Calculated properties

tetragonal Ag2Cr (I4/mmm) was studied in PET-OMat-S (machine-learned potential), where its volume equals 17.3 Å³ per atom. tetragonal Zn2Ni4HfGe (P4/mmm) was studied in HSE06, where its volume equals 12.9 Å³ per atom. Within r2SCAN, rhombohedral CdSnPb2Te4 (R3m) (R3m atomic arrangement with 10% mixed pairs) is found to have a volume of 32.4 Å³ per atom. Within PBEsol, PtIrNi2Al4 (Pmm2) is found to have a volume of 12.9 Å³ per atom. Hf2CS MAX phase (P63/mmc) was studied in BEEF-vdW, where its volume equals 15.0 Å³ per atom. Within optB88-vdW, orthorhombic CaCd3O4 (Cmmm) (under biaxial strain of +1% in the (001) plane) is found to have a volume of 13.7 Å³ per atom. Within PBEsol, monoclinic Ti3PbO7 (P21/m) (-3% uniaxial strain parallel to [010]) is found to have a volume of 12.0 Å³ per atom. Pd2Te3 (R-3m) was studied in vdW-DF3-opt1, where its volume equals 23.3 Å³ per atom. As measured, unstrained CdSe (P63mc) has a volume of 28.05 Å³/atom (diffraction). Within PET-OMat-S (machine-learned potential), tetragonal cadmium selenide (P42/mnm) (under biaxial strain of +4.5% in the (100) plane) is found to have a volume of 32.2 Å³ per atom. WSn2 (Fddd) was studied in r2SCAN, where its volume equals 20.9 Å³ per atom. rhombohedral Be2Cd3Se4Te (R3m) was studied in PBEsol, where its volume equals 24.6 Å³ per atom. trigonal ordered YAs0.5Sb0.5 (P3m1) was studied in r2SCAN, where its volume equals 27.7 Å³ per atom. Within PET-OMat-S (machine-learned potential), rhombohedral Mn4V3Si (R-3m) (+2% uniaxial strain parallel to [1-100]) is found to have a volume of 11.7 Å³ per atom. In experiments on La2CuO4 (Cmce), the volume is 13.58 Å³/atom (diffraction). T′-lanthanum cuprate was studied in PBEsol, where its volume equals 14.0 Å³ per atom. Measurements on PbZrO3 (Pbam) find a volume of 14.25 Å³/atom (300 K, diffraction). Within HSE06, rhombohedral PZO (R-3) (remark: doubtful: it relaxed to a cell whose proportions differ from the given one's by over 8%) is found to have a volume of 18.8 Å³ per atom. Experiment gives unstrained MoB (I41/amd) a volume of 10.23 Å³/atom (diffraction). β-molybdenum monoboride (under biaxial strain of +0.5% in the (100) plane) was studied in PET-MAD-S 1.6 (machine-learned potential), where its volume equals 10.4 Å³ per atom.